At the DFT-r2SCAN level, tetragonal Ga<sub>5</sub>InZr<sub>2</sub> (I4/mmm) shows an atomic volume of 18.0 Å³ per atom.

At the DFT (LDA) level, WIr2 (Cmcm) shows an atomic volume of 14.2 Å³ per atom.

At the DFT-r2SCAN level, orthorhombic VLaSr<sub>2</sub>O<sub>6</sub> (Cmc2<sub>1</sub>) shows an atomic volume of 16.4 Å³ per atom.

At the DFT-r2SCAN level, hexagonal Nd<sub>2</sub>O<sub>2</sub>CN<sub>2</sub> (P6<sub>3</sub>/mmc) shows an atomic volume of 15.7 Å³ per atom.

Measurements on ThLi2N2 (P-3) find a volume of 13.11 Å³/atom (diffraction). At the DFT-r2SCAN level, trigonal ThLi<sub>2</sub>N<sub>2</sub> (P-3m1) shows an atomic volume of 13.0 Å³ per atom.

According to r²SCAN+rVV10, orthorhombic MgCaSrAs<sub>2</sub> (Cmc2<sub>1</sub>) has an atomic volume of 26.2 Å³ per atom.

According to DFT-r2SCAN, hexagonal Ni<sub>3</sub>N (P6<sub>3</sub>22) has an atomic volume of 9.6 Å³ per atom.

According to DFT-PBE, rhombohedral Al<sub>10</sub>Ba<sub>7</sub> (R-3m) has an atomic volume of 30.6 Å³ per atom.

At the DFT-PBE level, Rh3CdB (Pm-3m) shows an atomic volume of 14.2 Å³ per atom.

According to DFT-r2SCAN, rhombohedral IrNi<sub>3</sub>Tb<sub>2</sub> (R-3m) has an atomic volume of 15.7 Å³ per atom.

At the DFT-r2SCAN level, monoclinic PtMg<sub>4</sub>O<sub>6</sub> (C2/m) shows an atomic volume of 10.2 Å³ per atom.

Experimentally, NiTh (Pnma) has a volume of 21.61 Å³/atom (diffraction). At the DFT-PBE level, orthorhombic NiTh (Pnma) shows an atomic volume of 21.6 Å³ per atom.

According to DFT-r2SCAN, ZnAlF5 (C2/c) has an atomic volume of 11.4 Å³ per atom.

When LiCoO2 (R-3m) is measured, the volume is 8.04 Å³/atom (298 K, diffraction). According to DFT-r2SCAN, O3-LiCoO2 has an atomic volume of 7.9 Å³ per atom.

According to DFT-r2SCAN, orthorhombic ZnMoO<sub>4</sub>·H<sub>2</sub>O (Fddd) has an atomic volume of 16.6 Å³ per atom.

When Rh5Sr2B4 (Fmmm) is measured, the volume is 14.64 Å³/atom (diffraction). According to DFT-r2SCAN, orthorhombic Rh<sub>5</sub>Sr<sub>2</sub>B<sub>4</sub> (Fmmm) has an atomic volume of 14.3 Å³ per atom.

Experiment gives RuLaSi (P4/nmm) a volume of 20.92 Å³/atom (diffraction). At the DFT-PBE level, tetragonal RuLaSi (P4/nmm) shows an atomic volume of 21.6 Å³ per atom.

According to DFT-r2SCAN, rhombohedral GdLiOSe (R-3m) has an atomic volume of 17.6 Å³ per atom.

According to r²SCAN+rVV10, monoclinic ZrCu<sub>2</sub>Br<sub>6</sub> (C2) has an atomic volume of 26.5 Å³ per atom.

Experiment gives CdK4As2 (R-3m) a volume of 38.42 Å³/atom (diffraction). At the DFT-r2SCAN level, rhombohedral CdK<sub>4</sub>As<sub>2</sub> (R-3m) shows an atomic volume of 38.4 Å³ per atom.

According to DFT-r2SCAN, tetragonal ZrRu<sub>2</sub>Sb (I4/mmm) has an atomic volume of 16.8 Å³ per atom.

According to DFT-r2SCAN, tetragonal Ni<sub>2</sub>SrB<sub>2</sub>C (I4/mmm) has an atomic volume of 11.6 Å³ per atom.

According to r²SCAN+rVV10, Sr3Sn4Se7 (Cm) has an atomic volume of 29.0 Å³ per atom.

At the DFT-r2SCAN level, tetragonal Be<sub>2</sub>Cu<sub>2</sub>Rh (P4/mmm) shows an atomic volume of 10.5 Å³ per atom.